Formula	Symmetry	Case	experiment	Method	Remark	Result
monoclinic CaCdBi₂S₄Br₂	C2/m, #12	-	-	MS-B86bl	-	energy of formation -0.84 eV/atom
LaCu2GeSi	I4mm	-	-	vdW-DF3-opt2	-	volume 17.4 Å³/atom
orthorhombic ZrWSi	Ima2, #46	-	-	hybrid DFT (HSE06)	doubtful: it includes the strain energy of another functional's geometry	energy of formation -0.44 eV/atom
cubic Zr₆AgIn	Pm3̄, #200	-	-	DFT (r2SCAN)	-	volume 21.8 Å³/atom
CdB2SiO6	R-3	-	-	r²SCAN+rVV10	-	volume 9.0 Å³/atom
orthorhombic Ti₂AlSiGe	Imm2, #44	-	-	RPA@r²SCAN	-	energy of formation -0.46 eV/atom
Sb2O5	Fdd2	-	Sb2O5 (C2/c): density 6.7 g/cm³	DFT (r2SCAN)	-	lattice constant a 9.027 Å; lattice constant b 18.26 Å; density 5.313 g/cm³; mean distance to the nearest neighbour 1.913 Å; shortest distance from Sb to its first shell of neighbours 1.905 Å; longest distance from Sb to its first shell of neighbours 1.978 Å
tetragonal YSc₂InN₄	P4mm, #99	+0.75% (001) biaxial strain	-	PBE0	-	calculated smallest direct gap 2.191 eV
rhombohedral P	R3̄m, #166	6 GPa	P (cubic) at ambient pressure: density 1.83 g/cm³	HSE06+D3	-	lattice constant a 7.265 Å; lattice constant c 9.862 Å; density 2.738 g/cm³; mean distance to the nearest neighbour 2.174 Å; shortest distance from P to its first shell of neighbours 2.174 Å; longest distance from P to its first shell of neighbours 2.176 Å
orthorhombic LaYRu₂Ge₂Si₄	Amm2, #38	-	-	DFT (r2SCAN)	-	density of states within about 0.2 eV of the Fermi level 0.357 states/eV per atom
monoclinic SrPbCdO₂Br₂	Cm, #8	-	-	hybrid DFT (HSE06)	-	mean distance from the Sr site to its 3 nearest neighbours 2.443 Å
rhombohedral Ga₄PAs₃	R3m, #160	-	-	DFT (r2SCAN)	-	lattice constant a 3.968 Å; lattice constant c 38.90 Å; density 5.021 g/cm³; mean distance to the nearest neighbour 2.416 Å
cubic W₃Ir	Pm3̄n, #223	-	-	BEEF-vdW	-	volume 15.9 Å³/atom
monoclinic Na₂MgZrS₄	P2/m, #10	-	-	DFT (r2SCAN)	-	static permittivity 21.2
monoclinic K₂Ag₂ThS₄	C2/m, #12	+0.8% [100] uniaxial strain	-	SevenNet-0 (machine-learned potential)	without LO-TO splitting	top optical phonon 269 cm-1
Lu2Rh2Sb	Immm	-	-	DFT (r2SCAN)	-	energy of formation -0.96 eV/atom
tetragonal MgZn₂S₂Se	I4̄m2, #119	-	-	DFT (PBEsol)	-	energy of formation -0.96 eV/atom
rhombohedral Ce₂TeH₄	R3̄m, #166	-	-	AM05	-	energy of formation -0.70 eV/atom
tetragonal Ir₃Ga₂Al	P4/mmm, #123	-	-	DFT (PBEsol)	-	bulk modulus 245 GPa
orthorhombic Pd₄Pt₂Ge₃	Amm2, #38	-	-	DFT (PBEsol)	-	bulk modulus 192 GPa
Zr4Cu3PdAl4	P2/m	-	-	DFT (r2SCAN)	-	volume 16.5 Å³/atom
zinc blende BP	F4̄3m, #216	-3.6% [001] uniaxial strain	BP (F-43m): smallest direct gap 4.25 eV (film, photo- and electroreflectance)	GLLB-SC	-	calculated smallest direct gap 3.424 eV
cubic AlTe	Fm3̄m, #225	+0.75% [001] uniaxial strain	-	MS-PBEl	-	volume 24.7 Å³/atom
GeSi5N8	F-43m	-0.8% uniaxial strain along [111]	-	GFN1-xTB (tight binding)	-	calculated band gap 3.75 eV
alpha-Mg₂C₃	-	-	formation enthalpy 79.5 kJ/mol (298 K)	MACE-MPA-0+D3(BJ) (machine-learned potential)	-	energy of formation 0.16 eV/atom
cubic TiTaMo₂	Fm3̄m, #225	-	-	DFT-LDA	-	density of states within about 0.2 eV of the Fermi level 1.096 states/eV per atom; mean Fermi velocity 5.226 10⁵ m/s; shear modulus (Hill average) 51.33 GPa; Young's modulus (Hill average) 143.1 GPa; elastic constant C11 330.0 GPa; elastic constant C12 172.9 GPa
HgZnSn2Sb4	I-4	-	-	DFT (PBEsol)	-	volume 32.6 Å³/atom
tetragonal BaMg₂AgIn	I4mm, #107	-	-	DFT (PBEsol)	-	lowest optical phonon at the zone centre (negative if imaginary) 72.29 cm⁻¹
tetragonal Cs₂ZnCl₄	I4/mmm, #139	-	-	PBEsol+D3	-	mean electron mass 0.53 m_e
hexagonal Ga₃P₂As	P6₃mc, #186	-	-	DFT (r2SCAN)	-	energy of formation -0.48 eV/atom
Sr2AsCl	R-3m	-	-	DFT (PBEsol)	-	volume 30.2 Å³/atom
rhombohedral Ga₃AlP₃Sb	R3m, #160	-	-	hybrid DFT (HSE06)	-	calculated smallest direct gap 0.649 eV